HfP2S6 (space group Fdd2), -1% biaxial strain in the (001) plane
functional: HSE06@PBE
calculated bandgap: 3.44 eV

Sr2In2SnPb (space group P3m1), on the lattice of Sr2In2GaPb
functional: DFT (PBEsol)
calculated bandgap: 0.00 eV

cadmium telluride, +4.5% shear strain between [110] and [001]
functional: DFT (PBEsol)
calculated bandgap: 0.53 eV
measured: unstrained CdTe (F-43m): band gap = 1.5 eV (bulk)

PtPdGeSi (space group P21/m), -1% biaxial strain in the (100) plane
functional: DFT (PBE)
calculated bandgap: 0.00 eV

Ca5OSe4 (space group I4/mmm), at 4 GPa
functional: r2SCAN meta-GGA
calculated bandgap: 2.00 eV

cubic perovskite lead metastannate (space group Pm-3m)
functional: HSE06 hybrid DFT
calculated bandgap: 2.68 eV
measured: PbSnO3 (Fd-3m): band gap = 2.8 eV (powder, UV-vis diffuse reflectance)

BaSnZr2O6 (space group Pmm2)
functional: DFT (PBEsol)
calculated bandgap: 2.78 eV

Bi3SbTe6, sheet
functional: PBEsol+D3(BJ)
calculated bandgap: 0.94 eV

BaPbTi2O6 (space group Cm), on the lattice of BaPbZr2O6
functional: r2SCAN meta-GGA
calculated bandgap: 3.21 eV

Zn4SnSiO8 (space group F-43m)
functional: revTPSS
calculated bandgap: 1.44 eV

K2TaNbO6 (space group P4/mmm)
functional: HSE06@PBE
calculated bandgap: 3.49 eV
measured: KTa0.5Nb0.5O3 (alloy): band gap = 3.6 eV

rock-salt scandium nitride (space group Fm-3m)
functional: LDA+SOC
calculated bandgap: 0.00 eV
measured: band gap = 0.9 eV

ordered W0.875Mo0.125 (space group C2/m), -1.2% biaxial strain in the (001) plane
functional: r2SCAN meta-GGA
calculated bandgap: 0.00 eV

Zn6As3BrCl2 (space group P31m), on the lattice of Zn6P3BrCl2
functional: PBE+D3(BJ)
calculated bandgap: 0.00 eV

sodium indium tungstate (space group P2)
functional: GW (G₀W₀@PBEsol)
calculated bandgap: 4.56 eV

ordered Al1.5Ga0.5O3 (space group R3), at 8 GPa
functional: HSEsol
calculated bandgap: 7.03 eV
measured: Al1.5Ga0.5O3 (alloy, R-3c): band gap = 7.88 eV (film, XPS energy-loss onset)

Sn5SiGe6 (space group P31m), +1.5% shear strain between [1-100] and [11-20]
functional: HSE06 hybrid DFT
remark: doubtful: the step to a band edge, which was taken from another method's bands, may not hold here
calculated bandgap: 0.00 eV

BaB2ZrO6 (space group R-3), -2% biaxial strain in the (0001) plane
functional: DFT (PBEsol)
calculated bandgap: 4.69 eV

In3AsSb2 (space group Imm2), +2.25% biaxial strain in the (001) plane
functional: HSE06 hybrid DFT
remark: doubtful: the step to a band edge, which was taken from another method's bands, may not hold here
calculated bandgap: 0.00 eV

zinc-blende AlP (space group F-43m)
functional: HSE06 hybrid DFT
calculated bandgap: 2.43 eV
measured: band gap = 2.43 eV

ordered W0.5Mo0.5Te2, 2D sheet, +2.4% biaxial strain in its plane
functional: DFT (PBEsol)
calculated bandgap: 0.98 eV

rock-salt lead telluride, +2% biaxial strain in the (001) plane
functional: DFT-LDA
calculated bandgap: 0.60 eV
measured: unstrained PbTe (rock salt, Fm-3m): band gap = 0.19 eV (4 K, earlier experiment)

α-silicon nitride, -1.6% uniaxial strain along [11-20]
functional: HSE06@PBE
calculated bandgap: 6.16 eV
measured: unstrained Si3N4 (P31c): optical gap = 5.6 eV (powder, diffuse reflectance edge)

Co3Cu3Ni2 (space group Pmm2), on the lattice of Co3Pd3Ni2
functional: DFT-LDA
calculated bandgap: 0.00 eV